Compound & Symmetry & System & Theory & Result & measured \\
\hline
Mn4MgGe3 & P4mm & - & r²SCAN & volume 16.7 Å³/atom & - \\
BiMg3As2P & P63mc & - & r2SCAN+rVV10 & energy of formation -0.50 eV/atom & - \\
CoCrSi & Pnma & double counting: fixed, bands: r2scan, kelvin: 600 & r2SCAN+DMFT at 600 K with a fixed double counting, paramagnetic & paramagnet's gap by DMFT 0.0 eV; paramagnet's largest lasting local moment along one axis by DMFT 1.70 μB; largest instantaneous local moment along one axis by DMFT 2.56 μB & - \\
Bi2InTlLi4 & P-3m1 & - & r2SCAN+rVV10 & computed band gap 0.00 eV & - \\
Bi3SbTe6 & C2/m & - & r2SCAN+rVV10 & computed least direct gap 0.59 eV & - \\
AgInSe2 (silver indium selenide) & R-3m & (21-34) surface plane & r2SCAN+rVV10 & surface energy 0.52 J/m2 & - \\
CdNa4OF4(112) & I4/mmm & - & r²SCAN & surface energy 0.48 J/m2 & - \\
MoYN3 & Cc & - & r2SCANh & volume 19.5 Å³/atom & - \\
CrMnGdSrO6 & P21 & - & r2SCAN+U & bulk modulus 188 GPa & - \\
AgGeSiTe4 & C2 & - & r2SCAN+rVV10 & net moment 0.00 μB/atom & - \\
Bi3Co & P2/c & - & r2SCAN+rVV10 & largest atomic moment 2.11 μB; magnetisation 0.17 T; size of the spin polarisation at Fermi level 3 %; lead of parallel spins over the best other order 74 meV per magnetic atom & - \\
WZn2O5 & C2 & - & r²SCAN & net moment 0.00 μB/atom & - \\
Rb2KZrSeIF4 & I4mm & - & r²SCAN & energy of formation -2.81 eV/atom & - \\
LuLaTe3 & Pnma & - & r2SCAN+rVV10 & volume 32.1 Å³/atom & - \\
Cr3Zr2Si5 & Ima2 & - & r²SCAN & energy of formation -0.36 eV/atom & - \\
TaCrScO7 & Fdd2 & - & r2SCAN+rVV10 & volume 13.2 Å³/atom & - \\
MnAs & R-3m & - & r²SCAN & shear modulus 42 GPa; Young's modulus 105 GPa & - \\
Ni3Pd5Se2 & P1 & - & r²SCAN & energy of formation -0.05 eV/atom & - \\
VAsO5 (vanadyl arsenate) & P1 & - & r²SCAN & volume 17.3 Å³/atom & VAsO5 (P21/c): volume 11.92 Å³/atom (298 K, diffraction) \\
orthorhombic bismuth(III) selenide & Pnma & - & an optimally tuned hybrid (PBE-based, with a spin-orbit correction) & computed excess of the least direct gap over the band gap, by the optimally tuned hybrid 0.00 eV & - \\
Ni2SbP & P21/c & - & r2SCAN+rVV10 & net moment 0.00 μB/atom & - \\
CuAgBi & P3 & - & r2SCAN+rVV10 & density 10.01 g/cm³; energy above competing phases 68 meV/atom; cohesive energy 3.21 eV/atom; states at Fermi level 0.39 per eV per atom & - \\
Mo5N4 & Pmmn & - & r²SCAN & energy of formation -0.46 eV/atom & - \\
AlNi6Si & Fm-3m & - & r²SCAN & density 7.93 g/cm³; energy above competing phases 10 meV/atom; cohesive energy 4.94 eV/atom; states at Fermi level 0.67 per eV per atom & - \\